Calculated properties

1. orthorhombic Al2In2NP3 (Pmm2, orthorhombic): r2SCAN calculated VBM–CBM gap 0.49 eV
2. cubic AlGaAgRu (F-43m, cubic): HSE03 calculated VBM–CBM gap 0.00 eV
3. stannite CZGeSe (I-42m, tetragonal), +5.4% shear strain between [001] and [100]: HSE06 calculated VBM–CBM gap 0.85 eV; vs measured: unstrained Cu2ZnGeSe4 (phase not stated): band gap 1.63 eV (direct)
4. tetragonal HgRb2SiSe4 (I-42m, tetragonal), on the lattice of K2HgSiSe4: HSE06 calculated VBM–CBM gap 2.91 eV
5. monoclinic NbTaMg4N6 (Cm, monoclinic): HSE06 calculated VBM–CBM gap 3.94 eV
6. orthorhombic MoZr5 (Cmmm, orthorhombic): HSE06 calculated VBM–CBM gap 0.00 eV
7. tetragonal Rb2TeCl6 (rubidium hexachlorotellurate(IV)) (I4/m, tetragonal): vdW-DF3-opt1 calculated VBM–CBM gap 2.32 eV; vs measured: Rb2TeCl6 (Fm-3m): optical gap 2.38 eV (300 K, diffuse reflectance)
8. CaMgBiCl (R-3m): HISS+SOC calculated VBM–CBM gap 1.52 eV
9. tetragonal AlRh2Ti (I4/mmm, tetragonal): OFR2 calculated VBM–CBM gap 0.00 eV
10. monoclinic AuK5IBr3 (Cm, monoclinic): r2SCAN calculated VBM–CBM gap 3.77 eV
11. Hg2Cd4S3Se3 (P3m1): WC calculated VBM–CBM gap 0.00 eV
12. orthorhombic Rh2W (Cmcm, orthorhombic): mBEEF calculated VBM–CBM gap 0.00 eV